| Compound | Symmetry | Functional | Volume [Å³ per atom] | experiment |
|---|---|---|---|---|
| hexagonal MoP | No. 187 | r²SCAN | 14.4 | volume 14.35 Å³/atom (diffraction) |